Computed values

In experiments on Nb (Im-3m), the volume is 17.98 Å³/atom (diffraction). When bcc columbium is calculated with PBE, the cell volume per atom is 18.1 Å3/atom.

We ran PBEsol on LuCo4P2 [P42/mnm] and found that its cell volume per atom is 11.8 Å3/atom.

Measurements on unstrained Th2SbN2 (I4/mmm) find a volume of 22.25 Å³/atom (diffraction). We ran PBEsol on Th2SbN2 [I4/mmm] (-1% biaxial strain in the (001) plane) and found that its cell volume per atom is 21.7 Å3/atom.

When Co5NaO3F5 [Cm] (+3% uniaxial strain along [010]) is calculated with PBE (remark: not the ground state), the cell volume per atom is 11.9 Å3/atom.

When AlSc2Y3N6 [P3m1] is calculated with PET-OMat-S (machine-learned potential), the cell volume per atom is 12.6 Å3/atom.

In the lab, unstrained Bi2MnCa (P4/nmm) shows a volume of 28.05 Å³/atom (diffraction). When Bi2MnCa [P4/nmm] (+2.4% biaxial strain in the (100) plane) is calculated with PBEsol, the cell volume per atom is 26.8 Å3/atom.

Measurements on Ru (P63/mmc) find a volume of 13.55 Å³/atom (diffraction). We ran PET-MAD-S 1.6 (machine-learned potential) on hcp elemental ruthenium [P63/mmc] and found that its cell volume per atom is 13.5 Å3/atom.

When Cd3BeS2Se2 [P3m1] is calculated with PBEsol, the cell volume per atom is 23.6 Å3/atom.

When GaBiS3 [P21/m] is calculated with PET-OMat-S (machine-learned potential), the cell volume per atom is 27.4 Å3/atom.

We ran CHGNet 0.3.0 (machine-learned potential) on ScBN2 [Cm] (+1% biaxial strain in the (001) plane) and found that its cell volume per atom is 9.9 Å3/atom.

When ordered Sn0.25Ge0.75 [R3m] (-1% biaxial strain in the (0001) plane) is calculated with SevenNet-0 (machine-learned potential), the cell volume per atom is 26.6 Å3/atom.

When CrRb3F6 [Fm-3m] is calculated with PBE+U, the cell volume per atom is 19.6 Å3/atom.

In experiments on ZrO2 (Fm-3m), the volume is 11.34 Å³/atom (diffraction). When cubic zirconium oxide is calculated with PBE, the cell volume per atom is 11.2 Å3/atom.

When ordered WGe0.5Si1.5 [Amm2] (-3% biaxial strain in the (100) plane) is calculated with PBE, the cell volume per atom is 13.4 Å3/atom.

When Al2Y3 [P42/mnm] (-1.2% uniaxial strain along [001]) is calculated with LDA, the cell volume per atom is 24.1 Å3/atom.

We ran PBE on Ge4SnC3 [P3m1] and found that its cell volume per atom is 16.2 Å3/atom.

We ran PBEsol on Sn2Ni2CuAg3 [Pm] (+2% biaxial strain in the (001) plane) and found that its cell volume per atom is 15.7 Å3/atom.

We ran PET-OMat-S (machine-learned potential) on ordered Mg0.5Hg0.5Se0.5Te0.5 [P3m1] and found that its cell volume per atom is 31.9 Å3/atom.

We ran PBEsol on InAl3P2As2 [I212121] and found that its cell volume per atom is 22.8 Å3/atom.

We ran PBEsol on ordered BaZr0.5Ti0.5O3 [Fm-3m] and found that its cell volume per atom is 13.6 Å3/atom.

We ran r2SCAN on ZnPb2SSe2 [I-4m2] and found that its cell volume per atom is 31.8 Å3/atom.

We ran PET-OMat-S (machine-learned potential) on YSc2InN4 [P2/m] and found that its cell volume per atom is 12.7 Å3/atom.

When GaAlSc4N6 [C2] is calculated with PET-OMAD-S (machine-learned potential), the cell volume per atom is 10.4 Å3/atom.

When PbCaTi2O6 [I-42m] is calculated with r2SCAN, the cell volume per atom is 11.7 Å3/atom.

When ordered NaMnAs0.5P0.5 [P4mm] is calculated with MACE-MPA-0 (machine-learned potential) (remark: not the ground state), the cell volume per atom is 18.1 Å3/atom.

We ran PBEsol on Al2NiCo [P21] (-2% uniaxial strain along [100]) and found that its cell volume per atom is 11.8 Å3/atom.

When TiZrPbCaO6 [Pm] is calculated with MACE-MPA-0+D3(BJ) (machine-learned potential), the cell volume per atom is 13.9 Å3/atom.

We ran PBE on W2MoO9 [P4/mmm] (at 7.5 GPa) and found that its cell volume per atom is 13.6 Å3/atom.

In the lab, RuSb2 (Pnnm) shows a volume of 21.05 Å³/atom (diffraction). When marcasite-type ruthenium diantimonide is calculated with r2SCAN, the cell volume per atom is 21.5 Å3/atom.

When B5N3As2 [R3m] is calculated with PBEsol, the cell volume per atom is 8.8 Å3/atom.

We ran PET-OMat-S (machine-learned potential) on TaTiZr2Si4 [Pmm2] and found that its cell volume per atom is 16.9 Å3/atom.

We ran PBEsol on ordered W0.25Mo0.75 [P2/m] (+3% uniaxial strain along [100]) and found that its cell volume per atom is 15.6 Å3/atom.